Computed values

formula, symmetry, system, theory, result, expt.
NiPd₂Ag₂Al₂ intermetallic, I4/mmm, (001) surface, the study of adsorption in HSE06 (starting from r2SCAN's structures), adsorption energy of O by HSE06 2.63 eV, -
wurtzite magnesium telluride, -, H interstitial defect, "the study of a defect (r2SCAN+rVV10, against HSE06's band edges)", "defect's formation energy in mid-gap, under the growth that favours it 1.89 eV", -
LiZnSnSbO₆, R3, -, r2SCAN+rVV10, "density-of-states mass of the electrons 0.31 mₑ; density-of-states mass of the holes 4.63 mₑ; electrons' least distance to the next band, among the states near their edge 4.27 eV; electron mass in the lightest direction 0.31 mₑ; electron mass in the heaviest direction 0.33 mₑ; distance from the electrons' edge to the other spin's 0.00 eV", -
indium monotelluride, R3̄m, -, r2SCAN+rVV10, formation energy -0.43 eV per atom, InTe (I4/mcm): formation enthalpy = -17.2 kcal/mol (298 K)
Ca₈Mn₁₅CoP₁₆ (calcium manganese cobalt phosphide), P1, (111̄) surface, r2SCAN, surface energy 1.05 J/m², -
Hf₁₅ReC₁₆ (hafnium rhenium carbide), Im3̄m, -, r2SCAN, largest atomic moment 0.32 μB; magnetisation 0.00 T; size of the spin polarisation at Fermi level 0.00 %; lead of parallel spins over the best other order -9 meV per magnetic atom, -
Zn4GaAlAs2Se4, Pmm2, -, r2SCAN, formation energy -0.72 eV per atom, -
NdAgThTe4, P2/m, -, r2SCAN+rVV10, formation energy -1.19 eV per atom, -
CaAl₄ intermetallic, I4/mmm, (101) surface, r2SCAN, surface energy 0.85 J/m², -
Rb₅Ti₄O₆F₉, C2/m, -, HSE06, net magnetic moment 0.00 μB per atom, -
HfSnN₂ (hafnium tin nitride), R3m, -, r2SCAN, formation energy -0.78 eV per atom, -
bismuth trioxide, P4/nmm, orbitals: Bi O, r2SCAN+D4, share of Bi p at the bottom of a free layer's empty states 81 %; share of O s at the bottom of a free layer's empty states 8 %; share of O p at the bottom of a free layer's empty states 1 %, -
LaPaO4, R-3m, -, r2SCAN, bulk modulus 188 GPa, -
titania, Pnma, -, r2SCAN, volume 11.7 Å³ per atom, TiO2 (P42/mnm): volume = 10.39 Å³/atom (diffraction)
Li3Cd2SbO6, C2/m, interstitial H, the study of a defect in DD-RSH-CAM (with r2SCAN's lattice and size correction), "formation energy of interstitial H⁺ at the valence-band top, from H2 gas, by DD-RSH-CAM -2.87 eV", -
gallium(II) selenide, P3̄m1, -, r2SCAN+rVV10, net magnetic moment 0.00 μB per atom, -
ScCu3, Pmmn, -, r2SCAN, density 7.05 g/cm³; energy above competing phases 35 meV/atom; cohesive energy 4.12 eV/atom; states at Fermi level 0.42 per eV per atom, -
RbScSnO₄ (rubidium scandium tin oxide), Pm, -, r2SCAN, binding energy of a hydrogen-like donor 109.9 meV; orbital radius of a hydrogen-like donor 7.3 Å; static permittivity that screens a point charge 9.4, -
indium(III) phosphide, Pa3̄, -, PBEsol, bulk modulus 65 GPa, InP (F-43m): bulk modulus = 71 GPa (from measured elastic constants)
Y₂BiInS₆ (yttrium bismuth indium sulfide), Ibca, -, r2SCAN, density 4.50 g/cm³; energy above competing phases 52 meV/atom; cohesive energy 4.52 eV/atom, -
SrMgCdP2, P21/c, "temperature: 300, carriers: holes, doping: 19", AMSET in r2SCAN with spin-orbit coupling, mobility of holes at 300 K by AMSET 54 cm²/(V s); Seebeck coefficient with 10¹⁹ holes per cm³ at 300 K by AMSET 271 μV/K; peak power factor with holes at 300 K by AMSET 25.0 μW/(cm K²), -
LiAgGa2O4, Pc, -, HSE06, net magnetic moment 0.00 μB per atom, -
Mg₂Ir₅BeB₂ (magnesium iridium beryllium boride), P4/mbm, (110) surface, r2SCAN, surface energy 2.06 J/m², -
Bi₈In₃IrTa₄O₂₈, P1, -, HSE06, net magnetic moment 0.00 μB per atom, -
ZnBeSnSiN₄, Pc, B atom occupying a Si lattice site, "the study of a defect (r2SCAN, against HSE06's band edges)", "defect's formation energy in mid-gap, under the growth that favours it 1.83 eV", -
Na4IrO5, I4, -, r2SCAN, shear modulus 34 GPa; Young's modulus 83 GPa, -
(010)-oriented Ir₁₀Cu₂Au₁₆Be₁₂Cd₂Al₃ surface, C2/m, slab: large, r2SCAN, adsorption energy of H by r2SCAN 0.07 eV; adsorption energy of O by r2SCAN 2.03 eV; adsorption energy of H less that of O by r2SCAN -1.95 eV, -
barium ruthenate, P2₁/m, -, r2SCAN, shear modulus 38 GPa; Young's modulus 97 GPa, -
Ba2InNbO6, Fm-3m, -, HSE06, calculated least direct gap 5.25 eV; density 6.76 g/cm³; energy above competing phases -55 meV/atom, -
La₂YMgO₅Cl, Pcca, -, r2SCAN+rVV10, formation energy -3.47 eV per atom, -
rock-salt zirconium monoarsenide, -, -, r2SCAN, net magnetic moment 0.00 μB per atom, -
Zr₃N₂Se₂, P6₃/mmc, -, r2SCAN, density 6.31 g/cm³; energy above competing phases 146 meV/atom; cohesive energy 6.18 eV/atom; states at Fermi level 0.11 per eV per atom, -